With PBEsol, we obtain for hexagonal TaVN2 in P-6, no. 174 (at 6 GPa) a calculated VBM–CBM gap of 0.00 eV.

With r2SCAN+D3(BJ), we obtain for TiBr4 in C2/c (-1.2% biaxial strain in the (001) plane) a calculated VBM–CBM gap of 1.87 eV.

With HSE06@PBE, we obtain for monoclinic In2Ge2O7 (uniaxial strain ∥ [010]: +1%) a calculated VBM–CBM gap of 3.73 eV. As measured, unstrained In2Ge2O7 (C2/m) has a band gap of 4.43 eV.

With HSE06@PBE, we obtain for tetragonal ordered Mg0.5Cd0.5Te in P-4m2, no. 115 a calculated VBM–CBM gap of 2.10 eV.

With PBE0@PBE, we obtain for Ga3PAs2 in Cc (+0.75% biaxial strain in the (010) plane) a calculated VBM–CBM gap of 2.21 eV.

With PBEsol, we obtain for rhombohedral MgPbSSe in R3m, no. 160 a calculated VBM–CBM gap of 0.71 eV.

Calculations on 1T-HfSe2 with GW (G₀W₀@LDA) yield a calculated VBM–CBM gap of 0.72 eV. As measured, it has a band gap of 1.1 eV.

With PBE0@PBE, we obtain for tetragonal ordered Hf0.25Zr0.75O2 in P-4m2, no. 115 ((100) in-plane biaxial strain of +2.25%) a calculated VBM–CBM gap of 6.82 eV.

Calculations on beta-quartz SiO2 ((0001) in-plane biaxial strain of +1%) with mBJ (remark: doubtful: the pseudopotential, basis or grid may have caused an error) yield a calculated VBM–CBM gap of 8.37 eV. In the lab, unstrained SiO2 (amorphous) shows a band gap of 8.8 eV (photoconductivity threshold taken as the gap).

Calculations on cubic Sc3SnC in Pm-3m, no. 221 with PBEsol+SOC yield a calculated VBM–CBM gap of 0.00 eV.

With LDA, we obtain for rhombohedral ordered Ge0.25Si0.75O2 in R3m, no. 160 a calculated VBM–CBM gap of 4.75 eV.

Calculations on orthorhombic ScTaIn2As2 in F222, no. 22 ((001) in-plane biaxial strain of +0.75%) with PBEsol yield a calculated VBM–CBM gap of 0.00 eV.

Calculations on a two-dimensional (2D) nanosheet of PbNb2S6 with PBE yield a calculated VBM–CBM gap of 0.00 eV.

With GLLB-SC, we obtain for spinel MgGa2O4 in Fd-3m (+2% biaxial strain in the (001) plane) a calculated VBM–CBM gap of 5.52 eV.

Calculations on trigonal BaMg2Bi2 in P-3m1, no. 164 (uniaxial strain ∥ [0001]: -1.2%) with HSE06@PBE yield a calculated VBM–CBM gap of 1.15 eV.

With PBE0, we obtain for monoclinic ZnCd2Hg3S3Te3 in Cm, no. 8 a calculated VBM–CBM gap of 0.80 eV.

Calculations on orthorhombic CrGe2S3 in Immm, no. 71 (uniaxial strain ∥ [001]: -2.4%) with LDA yield a calculated VBM–CBM gap of 0.00 eV.

Calculations on Mg2SnSiO6 in Cm with mBJ yield a calculated VBM–CBM gap of 3.91 eV.

With PBE, we obtain for tetragonal Sr2ScNbO6 in P4/mmm, no. 123 a calculated VBM–CBM gap of 0.76 eV.

Calculations on cubic antiperovskite Ba3NSb in Pm-3m, no. 221 with PBEsol yield a calculated VBM–CBM gap of 0.00 eV.

With r²SCAN, we obtain for monoclinic AlGaPSb in Pm, no. 6 a calculated VBM–CBM gap of 0.66 eV.

With GW (G₀W₀@PBE), we obtain for orthorhombic BaSrZr2O6 in Pmm2, no. 25 ((001) in-plane biaxial strain of +1.5%) a calculated VBM–CBM gap of 4.53 eV.

Calculations on 3C-SiC in F-43m with HSE06@PBE yield a calculated VBM–CBM gap of 2.26 eV. Measurements on SiC (F-43m) find a band gap of 2.4 eV (3C, 300 K).

Calculations on orthorhombic ordered InTe0.5S0.5 in Pmn21, no. 31 with LDA yield a calculated VBM–CBM gap of 0.95 eV.

With HSE06@PBE, we obtain for orthorhombic AlB3P4 in Imm2, no. 44 a calculated VBM–CBM gap of 1.32 eV.

Calculations on Cd4Zn2S3Se3 in P3m1 (+1.5% shear strain between [11-20] and [0001]) with PBE+D3 yield a calculated VBM–CBM gap of 0.74 eV.

With PBEsol, we obtain for cubic spinel CdCr2O4 (FM spin arrangement) a calculated VBM–CBM gap of 0.85 eV.

With HSE06, we obtain for orthorhombic ordered Si0.5Sn0.5 in Pmma, no. 51 a calculated VBM–CBM gap of 0.20 eV.

Calculations on rhombohedral CaLa2BiO6 in R-3, no. 148 with PBEsol yield a calculated VBM–CBM gap of 0.00 eV.

Calculations on rhombohedral LaBiAl2O6 in R32, no. 155 with HSE06@PBE yield a calculated VBM–CBM gap of 3.95 eV.

With HSE06, we obtain for a sheet of Fe2AsCl a calculated VBM–CBM gap of 0.00 eV.

Calculations on orthorhombic PtNiGe2 in Pmc21, no. 26 (uniaxial strain ∥ [100]: +0.5%) with PBE yield a calculated VBM–CBM gap of 0.00 eV.